Calculated properties

PBE run on gamma-gallium monoselenide (space group R3m) finished: calculated Eg^dir = 0.782 eV; vs observed: band gap 2.01 eV (295 K, photoluminescence peak)
r²SCAN+SOC run on IrPtSi2(001) slab (space group P2_1/m), 12.1 Å thin film (remark: doubtful: it includes the strain energy of another functional's geometry) finished: surface energy σ = 2.09 J/m2
LAK run on alpha-GeTe (space group R3m), (11-20) surface, 4.2 Å film (remark: doubtful: it includes the strain energy of another functional's geometry) finished: surface energy σ = 0.15 J/m2
LDA run on Bi3Sb3Se3Te5S, isolated sheet (remark: doubtful) finished: ionisation energy = 5.34 eV
PBEsol run on HfTa2Ge4Si2 (space group P2) finished: calculated electronic band gap = 0.00 eV
PBEsol run on Ge6SeTe5 (space group Cm), neutral Ge-on-Te antisite (site 3 of 5), 36-atom host supercell, chemical potentials taken from the elemental phases finished: formation enthalpy = 1.21 eV
LDA run on ordered Ta0.5Nb0.5Al3 (space group C2/m) finished: average DOS within approximately ±0.4 eV of the Fermi level = 0.175 states/eV per atom
r²SCAN+rVV10 run on MoPt2(001) slab (space group Immm), 4.1 Å thin film finished: electron work function = 5.77 eV
MS2 run on FeNiAs4 (space group R-3m), P substituting for As (4-fold site), 1 in 16 (remark: doubtful: it includes the strain energy of another functional's geometry) finished: substitution energy E_sub = 0.28 eV
PBE run on ZrO2 (zirconium(IV) oxide), film with its surfaces parallel to the (010) planes, film thickness ~8 Å finished: electron affinity χ = 1.67 eV
SevenNet-l3i5 (machine-learned potential) run on Co5Ni (space group P2/m) finished: Hill shear modulus = 73.72 GPa, isotropic Young's modulus in the Voigt–Reuss–Hill (VRH) scheme = 187.4 GPa, VRH Poisson's ratio = 0.271, longitudinal wave velocity of the polycrystalline aggregate = 5.104 km/s, vt (polycrystal) = 2.861 km/s, Debye temperature from elastic wave velocities = 428.1 K
PBE run on Hf3CN2 (space group P-3m1) finished: average DOS within approximately ±0.4 eV of the Fermi level = 0.251 states/eV per atom
LDA run on ordered NiP0.5As0.5 (space group P-6m2) finished: average DOS within approximately ±0.2 eV of the Fermi level = 0.488 states/eV per atom, average band velocity magnitude at EF = 5.607 10⁵ m/s
r2SCAN run on Al2PAs (space group R3m), (11-20) surface, 11.8 Å film finished: calculated electronic band gap = 1.40 eV
optB88-vdW run on FeAl2B6 (space group C2/m), neutral B vacancy (site 2 of 3), supercell of 27 atoms finished: average DOS within approximately ±0.4 eV of the Fermi level = 0.308 states/eV per atom, spin polarisation of the electronic states near the Fermi level = -11.21 %, net μ_spin per cell = 4.793 μ_B, highest spin magnetic moment among all atomic sites = 1.798 μ_B
PBE run on InAs (indium monoarsenide), neutral As vacancy, supercell of 32 atoms finished: average outward breathing displacement of the defect's nearest neighbours = -0.232 angstrom, maximum host-atom displacement = 0.232 angstrom
PBE run on Na5SrCaP3(100) slab (space group I-4m2), 5.0 Å thin film finished: average nearest-neighbour interatomic distance = 2.842 angstrom, slab thickness d between the centres of the outermost atoms = 8.067 angstrom, separation of the closest pair of atoms = 2.757 angstrom
PBE run on ordered In0.5Al0.5As0.5P0.5(11-20) slab (space group P3m1), 6.2 Å thin film finished: calculated Eg^dir = 1.410 eV
PBE run on ordered MgTe0.25Se0.75(11-20) slab (space group R3m), 10.8 Å thin film finished: surface energy σ = 0.37 J/m2
WC run on PdCoO2 delafossite, N-for-O substitution, 25% N-doped finished: net μ_spin per cell = 0.539 μ_B, highest spin magnetic moment among all atomic sites = 0.383 μ_B
PBEsol run on MgZn2O3 (space group P31m), neutral Zn vacancy (site 2 of 2), supercell of 36 atoms (remark: doubtful: the moment doesn't fit the electron count, so bands are partly filled on this k-mesh) finished: net μ_spin per cell = 1.886 μ_B, highest spin magnetic moment among all atomic sites = 0.240 μ_B
optB88-vdW run on ordered In0.5Ga0.5Se (space group P6_3mc), isolated sheet, layer count 1 (remark: doubtful) finished: ionisation energy = 6.05 eV
PBE run on V2WC3(10-10) slab (space group P-62c), 8.5 Å thin film finished: electron work function = 4.07 eV
r2SCAN run on HfSnS4(110) slab (space group Imma), 5.1 Å thin film finished: electron affinity χ = 4.68 eV